First-principles data

[r2SCAN] ZnP2 in R3m, No. 160, -0.5% (11-20) biaxial strain: volume = 15.8 A^3/atom; vs measured: unstrained ZnP2 (P41212): volume 19.99 Å³/atom (diffraction)
[PET-OMat-S (machine-learned potential)] WCo3 in P-6m2, No. 187: volume = 12.3 A^3/atom; vs measured: WCo3 (P63/mmc): volume 11.69 Å³/atom (diffraction)
[r²SCAN+D3(BJ)] ZrTiSe2S2 in P2/m, No. 10, +0.75% (100) biaxial strain: volume = 22.6 A^3/atom
[MACE-MPA-0 (machine-learned potential)] SrPbSn2O6 in P4_2/mcm, No. 132: volume = 13.8 A^3/atom
[LDA] Ti3Rh in Cmcm, No. 63: volume = 14.7 A^3/atom
[MACE-MPA-0 (machine-learned potential)] Y4AuZn in P4/mmm, No. 123, +2.4% (001) biaxial strain: volume = 27.5 A^3/atom
[PET-OMAD-S (machine-learned potential)] GaAlAsSb in P3m1, No. 156: volume = 25.9 A^3/atom
[r2SCAN] Na2FeBr4 in Cmmm, spins parallel: volume = 28.3 A^3/atom
[PET-OMAD-S (machine-learned potential)] B6Sb in R-3m, No. 166: volume = 10.2 A^3/atom
[PBEsol] Hf2Nb3MoC4 in P3m1, No. 156: volume = 13.4 A^3/atom
[PET-OMat-S (machine-learned potential)] Ru4Cu3Al3 in Cm, No. 8, -0.8% (001) biaxial strain: volume = 13.2 A^3/atom
[HSE06] Na4WO5 in I4: volume = 12.8 A^3/atom